First-principles data

## In2 Lu6 O1 in Fm-3m, No. 225
DFT-PBEsol results
volume: 22.3 Å³/atom

## Pb4 S1 Se2 Te1 in R3m, No. 160, neutral point defect Vac_Pb (next to 6 Se), 32-atom cell, μi = μi(pure element)
DFT (LDA) results
remark: doubtful: it includes the strain energy of another functional's geometry
formation energy: 2.48 eV

## Pt1 Ta5 in C2/m, No. 12, (100) face, 4.8 Å thick
hybrid DFT (HSE06) results
work function: 3.59 eV

## Cu2 Ga1 Ru1 Sc4 in R-3m, No. 166, point defect Si_Ga, 1 out of 4
DFT (r2SCAN) results
density of states within about 0.4 eV of the Fermi level: 0.562 states/eV per atom

## Hf5PtZn4 in P4/mmm, Hg substituting for Zn (next to 8 Hf, 1 Pt and 5 Zn), 1 in 16
hybrid DFT (HSE06) results
density of states within about 0.4 eV of the Fermi level: 0.423 states/eV per atom

## Al3 Mo4 in I4/mmm, No. 139
hybrid DFT (HSE06) results
density of states within about 0.4 eV of the Fermi level: 0.372 states/eV per atom

## potassium metatantalate in C2/m, No. 12
SOGGA11-X results
calculated widest gap near the Fermi level: 7.913 eV
calculated gap between filled and empty levels: 7.913 eV
experiment: KTaO3 (Pm-3m): band gap 3.6 eV (n-type)

## Ca1 Sr3 Zn2 in P4/mmm, No. 123, (110) face, 8.2 Å thick
r²SCAN+SOC results
remark: doubtful
density of states within about 0.2 eV of the Fermi level: 0.939 states/eV per atom

## In2 Mg1 Rh3 in Cmmm, No. 65
PET-OMAD-S (machine-learned potential) results
volume: 15.7 Å³/atom

## Pd5 Ti2 Zr1 in Imm2, No. 44
hybrid DFT (HSE06) results
calculated band gap: 0.00 eV

## Ir1 Ta1 Ti2 in P4/mmm, No. 123
DFT-PBEsol results
elastic constant C13: 147.6 GPa
elastic constant C33: 248.8 GPa
elastic constant C44: 115.5 GPa
Poisson's ratio (Hill average): 0.362

## MgTa3Fe8 in Cm, neutral Fe vacancy (site 2 of 4), 36-atom cell
DFT (r2SCAN) results
density of states within about 0.4 eV of the Fermi level: 0.666 states/eV per atom
spin polarisation near the Fermi level: 0.02 %
net spin moment of the cell: 41.76 μB
largest spin moment on one atom: 2.412 μB

## PdGeS in Pca21
AM05 results
remark: doubtful: it includes the strain energy of another functional's geometry
formation energy: -0.46 eV/atom

## Ga2 In2 S3 Te3 in Cm, No. 8
DFT (r2SCAN) results
remark: doubtful: it includes the strain energy of another functional's geometry
formation energy: -0.53 eV/atom

## Cu3 Ni1 O4 in Fmmm, No. 69
DFT (r2SCAN) results
volume: 10.5 Å³/atom

## As3 Ga2 In1 in C222_1, No. 20
HISS results
calculated band gap: 1.25 eV

## Hf2 N3 Ti2 in C2/m, No. 12
optB88-vdW results
remark: doubtful: it includes the strain energy of another functional's geometry
formation energy: -1.93 eV/atom

## Br6 Cr1 Mg1 Rb1 in P312, No. 149, (11-20) face, 10.0 Å thick
HISS results
largest spin moment on one atom: 3.051 μB

## wolframite-type MgWO4 in P2/c, (001) surface, 7.4 Å film
PBE0@PBE results
calculated band gap: 5.34 eV
experiment: bulk MgWO4 (wolframite, monoclinic, P2/c): band gap 4.06 eV

## Co1 Mg1 Ru1 V1 in F-43m, No. 216, neutral point defect Va_Mg, calculated in a cell of 32 atoms
BLYP results
density of states within about 0.4 eV of the Fermi level: 0.582 states/eV per atom

## Ba6 Ni5 O15 in R32, No. 155, point defect As_Ni (site 2 of 3), 1 out of 5
SCAN+rVV10 results
net spin moment of the cell: 3 μB
largest spin moment on one atom: 1.624 μB

## LiMgPdSn-type TiFeCoSn
PBEsol+SOC results
magnetic moment: 0.26 μB/atom

## GeAs2Te4 in R-3m, Fe substituting for Ge, 14.3% Fe
HISS results
remark: doubtful: the k-points may have missed a band edge, or a crossing of bands
calculated widest gap near the Fermi level: 1.062 eV
calculated gap between filled and empty levels: 1.062 eV

## PdAl2 in Fm-3m, Ru substituting for Pd, 1 in 16
PET-MAD-S 1.6 (machine-learned potential) results
substitution energy: 0.71 eV

## Sc2NiIn in P4/mmm, (110) surface, 11.2 Å film
DFT-PBEsol results
surface energy: 1.28 J/m2

## O5 Rb4 Rh1 in I4, No. 79, point defect F_O (site 1 of 2), 1 out of 15
PBEsol+DMFT results
largest lasting moment of a d shell in the paramagnet: 1.821 μB
largest instantaneous moment of a d shell: 2.142 μB

## S4 V1 Zr1 in Pc, No. 7, (010) face, 6.0 Å thick
DFT (r2SCAN) results
ionization potential: 6.30 eV

## C5 Hf2 Mo1 Zr2 in R3m, No. 160, neutral point defect Vac_C (site 1 of 5), calculated in a cell of 30 atoms
hybrid DFT (HSE06) results
density of states within about 0.4 eV of the Fermi level: 0.213 states/eV per atom

## rubidium cobalt trifluoride in P4/mmm, No. 123, point defect Cu_Co, 1 out of 6
DFT-PBEsol results
density of states within about 0.4 eV of the Fermi level: 0.684 states/eV per atom
spin polarisation near the Fermi level: -21.35 %
net spin moment of the cell: 3.632 μB
largest spin moment on one atom: 2.675 μB

## Ag1 Au1 Ba1 Mg2 in I4mm, No. 107, point defect Y_Ba, 1 out of 5
r²SCAN+SOC results
density of states within about 0.4 eV of the Fermi level: 0.508 states/eV per atom

## As3 Ni4 Y2 Zn1 in P-4m2, No. 115, neutral point defect Ni_i, calculated in a cell of 30 atoms
DFT (LDA) results
density of states within about 0.4 eV of the Fermi level: 0.531 states/eV per atom

## Au1 C2 S1 V4 in P-6m2, No. 187, (11-20) face, 7.5 Å thick
r²SCAN+D3(BJ)-ATM results
work function: 4.34 eV